{"compound": "Au2CuSn", "space_group": "Fm-3m", "system": "at 2 GPa", "method": "LAK", "mean atomic volume [Å^3/atom]": 18.7}
{"compound": "InSe", "space_group": "P41212", "method": "MACE-MPA-0 (machine-learned potential)", "mean atomic volume [Å^3/atom]": 37.7}
{"compound": "ordered AlAs0.75Sb0.25", "space_group": "R3m", "system": "-1% uniaxial strain along [0001]", "method": "PET-OMat-S (machine-learned potential)", "mean atomic volume [Å^3/atom]": 25.0}
{"compound": "Pt2Mo-type Ni2V", "space_group": "Immm", "system": "+2.4% biaxial strain in the (001) plane", "method": "MEAM (force field)", "remark": "doubtful: it relaxed to a cell whose proportions differ from the given one's by over 8%", "mean atomic volume [Å^3/atom]": 12.5, "experiment": "unstrained Ni2V (Immm): volume 11.57 Å³/atom (diffraction)"}